beta-MnB4O7, Sn_B center (site 1 of 2), 1 in 16 by DFT-r2SCAN => largest local spin magnetic moment μ_spin 4.568 μ_B
orthorhombic U3O8 in Cmmm, No. 65 by PBEsol+U => largest local spin magnetic moment μ_spin 0.822 μ_B
cubic TaMnRuGa (110) surface in F-43m, No. 216, 8.5 Å film by DFT-HSE06 => largest local spin magnetic moment μ_spin 4.039 μ_B
K2Li2RhO4 in C2/m by MS1 => largest local spin magnetic moment μ_spin 0.591 μ_B
monoclinic LiSr2Fe2N3 in C2/c, No. 15 by r2SCAN+rVV10 => largest local spin magnetic moment μ_spin 2.664 μ_B
SrVO3 in P21/m, (010) surface, 5.9 Å film by DFT (LDA) => largest local spin magnetic moment μ_spin 1.011 μ_B
hexagonal Pu2O3 (0001) surface, 11.7 Å film by DFT-PBEsol => largest local spin magnetic moment μ_spin 4.223 μ_B
Na3Sr3Sb2Bi, (10-10)-cut slab, about 14 Å thick (on the ordered crystal's own axes), with Eu for the outermost Sr by DFT-r2SCAN => largest local spin magnetic moment μ_spin 6.618 μ_B
tetragonal MnAu2Ag (100) surface in I-4m2, No. 119, 4.0 Å film by TASK => largest local spin magnetic moment μ_spin 4.526 μ_B
In15FeSe16 in P3m1 by BEEF-vdW (remark: doubtful: the moment doesn't fit the electron count, so bands are partly filled on this k-mesh) => largest local spin magnetic moment μ_spin 3.413 μ_B
NiCO5 in P1 by DFT-r2SCAN => largest local spin magnetic moment μ_spin 1.511 μ_B
trigonal InMnGaF6 (11-20) surface in P312, No. 149, 8.1 Å film by HISS => largest local spin magnetic moment μ_spin 4.477 μ_B
monoclinic InGaSTe in Pm, No. 6, neutral V_In center (next to 1 In and 3 Te), 32-atom cell by DFT-r2SCAN => largest local spin magnetic moment μ_spin 0.125 μ_B
InNbO3, neutral Nb vacancy in a sheet, 30-atom cell by DFT-HSE06 (remark: doubtful: differences from other cells or methods may come from unequal k-meshes, smearings or other settings) => largest local spin magnetic moment μ_spin 0.169 μ_B
trigonal Ba3MnSb2O6 (10-10) surface in P-3m1, No. 164, 10.0 Å film by DFT-r2SCAN => largest local spin magnetic moment μ_spin 4.077 μ_B
orthorhombic BaEr2NiO5 in Immm, No. 71 by TASK => largest local spin magnetic moment μ_spin 2.845 μ_B; vs experiment: ordered moment = 7.9 μB (for Er, 4 K, neutron powder diffraction)
Mg2VO3 in C2/m, neutral V-on-Mg antisite, 48-atom cell by DFT-HSE06 => largest local spin magnetic moment μ_spin 2.291 μ_B
orthorhombic CrSbS3 (001) surface in Pnma, No. 62, 6.3 Å film by DFT-r2SCAN => largest local spin magnetic moment μ_spin 2.920 μ_B
orthorhombic PbFe2HfO6 (010) surface in Pmn2_1, No. 31, 11.1 Å film by MS-B86bl (remark: not the ground state) => largest local spin magnetic moment μ_spin 4.105 μ_B
trigonal LaRuSbO6 (11-20) surface in P312, No. 149, 5.3 Å film by N12 => largest local spin magnetic moment μ_spin 0.987 μ_B
orthorhombic LaFeO3 in Pnma, No. 62, Br_O center (5-fold site), 1 in 24 by HISS => largest local spin magnetic moment μ_spin 4.194 μ_B
FrOsF6 in R-3, (11-20) surface, 4.0 Å film by DFT-r2SCAN => largest local spin magnetic moment μ_spin 1.670 μ_B
tetragonal Rb2MoOBr5 in I4mm, No. 107 by WC => largest local spin magnetic moment μ_spin 0.831 μ_B
rhombohedral La2CoCrO6 in R-3, No. 148 by DFT-PBEsol => largest local spin magnetic moment μ_spin 2.247 μ_B
wolframite-type NiMoO4 by DFT (LDA) (remark: not the ground state) => largest local spin magnetic moment μ_spin 1.457 μ_B; vs experiment: NiMoO4 (C2/m): ordered moment = 1.45 μB (for Ni, 1.5 K, neutron powder diffraction)
perovskite InCrO3 by DFT-PBEsol (remark: not the ground state) => largest local spin magnetic moment μ_spin 2.497 μ_B; vs experiment: ordered moment = 2.5 μB (for Cr, at 1.5 K, by neutron diffraction, on a polycrystal)
MnO2 in I4/m, (110) surface, 20.6 Å film by DFT-HSE06 (remark: not the ground state) => largest local spin magnetic moment μ_spin 2.774 μ_B
cubic K3ReH6 (110) surface in Fm-3m, No. 225, 9.0 Å film by optB88-vdW => largest local spin magnetic moment μ_spin 1.272 μ_B
tetragonal MnSn2 in I4/mcm, No. 140 by DFT-HSE06 => largest local spin magnetic moment μ_spin 3.772 μ_B; vs experiment: ordered moment = 2.33 μB (for Mn)
triclinic Cs4IrS2O2 in P-1, No. 2 by HSEsol => largest local spin magnetic moment μ_spin 0.456 μ_B
tetragonal BaFe2Se4 (100) surface in I4/m, No. 87, 7.7 Å film by DFT-HSE06 => largest local spin magnetic moment μ_spin 3.027 μ_B
LaCmCl6 in P-6 by BLYP+U => largest local spin magnetic moment μ_spin 6.859 μ_B